Calculated properties

[PBEsol] KLiSe (P4/nmm), +1.5% biaxial strain in the (110) plane: perpendicular strain ε⊥ along the (110) normal = -0.719 %
[PET-MAD-S 1.6 (machine-learned potential)] InAu2Sb (P-6m2): heat of formation = -0.15 eV/atom
[PBEsol+SOC] Al2AsSb (P-4m2), +1% biaxial strain in the (001) plane: lowest ω_opt(Γ) (< 0 if imaginary) = 74.68 cm-1
[WC] antifluorite Li2S (Fm-3m), at 5 GPa: volume per atom = 14.1 Å³/atom; vs experiment: Li2S (Fm-3m) at ambient pressure: volume = 15.62 Å³/atom (diffraction)
[LAK] sphalerite ZnSe: theoretical lowest direct band-gap energy E_dir = 2.118 eV; vs experiment: band gap = 2.8 eV (bulk)
[PBEsol] InAl2P2As (I-4m2): directionally averaged hole effective mass (harmonic mean) = 0.240 m₀, GH = 38.76 GPa, E_Hill = 99.21 GPa, C11 = 135.5 GPa, C12 = 33.16 GPa
[non-SCC DFTB (tight binding)] rutile-type SiO2, at 2.5 GPa: volume per atom = 7.4 Å³/atom; vs experiment: SiO2 (P42/mnm) at ambient pressure: volume = 7.75 Å³/atom (diffraction)
[r2SCAN] Li2PdH2 (I4/mmm): 300 K lattice-scattering resistivity in the basal plane = 7.676 μΩ cm, e-ph resistivity at 300 K (I ∥ c) = 143.7 μΩ cm, λe-ph = 0.159, 300 K electron mean free path = 37.24 nm
[PBE] MoVN2 (P-6m2): heat of formation = -0.84 eV/atom
[LDA] rock-salt ZnTe: mean density of states in a window of roughly ±0.4 eV centred on EF = 0.452 states/eV per atom, E − EWZ = 249.8 meV atom⁻¹
[rSCAN] BeZnS2 (P3m1), +2% uniaxial strain along [0001]: volume per atom = 17.1 Å³/atom
[AM05] CaCu5-type LaCu5 (P6/mmm): mean density of states in a window of roughly ±0.2 eV centred on EF = 0.661 states/eV per atom
[PBE] Be2C (Fm-3m), -1.6% biaxial strain in the (001) plane: strain energy = 7.424 meV atom⁻¹, direction-averaged in-plane stress σip (positive for tension) = -9.950 GPa
[PBE+D3(BJ)] BN (F-43m), -3% uniaxial strain along [110]: volume per atom = 5.7 Å³/atom; vs experiment: unstrained BN (F-43m): volume = 5.91 Å³/atom (diffraction)
[GW (G₀W₀@PBEsol)] rock-salt SrSe, +1.5% uniaxial strain along [001]: theoretical VBM–CBM gap = 3.44 eV; vs experiment: unstrained SrSe (NaCl type, Fm-3m): band gap = 3.81 eV (single crystal, 2 K, indirect, X conduction band to Gamma valence band)
[MS2] rock-salt TiC (Fm-3m): mean density of states in a window of roughly ±0.2 eV centred on EF = 0.130 states/eV per atom
[PBE] Li8I7Cl (Fm-3m): effective mass of electrons = 0.41 m₀
[r2SCAN] NaCl-type ScAs, -1% biaxial strain in the (001) plane: mean density of states in a window of roughly ±0.2 eV centred on EF = 0.109 states/eV per atom, unscreened plasma energy averaged over polarisation directions = 2.650 eV, Drude plasma frequency for light polarized in the basal plane = 2.666 eV, c-axis Drude plasma frequency = 2.618 eV, orientation-averaged ρλ product = 51.71 10⁻¹⁶ Ω m², product of resistivity and electron mean free path in the ab plane = 51.27 10⁻¹⁶ Ω m²
[GW (G₀W₀@PBE)] rock-salt CaTe (Fm-3m), at 4 GPa: theoretical VBM–CBM gap = 2.40 eV; vs experiment: CaTe (Fm-3m) at ambient pressure: optical gap = 4.1 eV
[PET-OMAD-S (machine-learned potential)] zinc-blende GaAs (F-43m), at 3 GPa: mean phonon thermal conductivity κph at a temperature of 300 K = 35.67 W/(m K), average κL at 300 K (isotopically pure) = 36.41 W/(m K); vs experiment: GaAs (zincblende, F-43m) at ambient pressure: thermal conductivity = 0.45 W/(cm K) (300 K)
[PBEsol] ScAlN2 (P4/mmm), -1.5% uniaxial strain along [110]: average Poisson strain = 0.371 %
[r2SCAN] LiAu2Al (Fm-3m): volume per atom = 15.2 Å³/atom
[PBEsol] rock-salt ScS (Fm-3m) (remark: doubtful): λe-ph = 0.784; vs experiment: electron–phonon coupling constant = 0.61 (rocksalt, ceramic, by McMillan's formula, specific heat with McMillan formula)
[vdW-DF-C09] α-ThSi2-type CaSi2: mean density of states in a window of roughly ±0.2 eV centred on EF = 0.264 states/eV per atom, total energy with respect to the R-3m structure = 3.77 meV atom⁻¹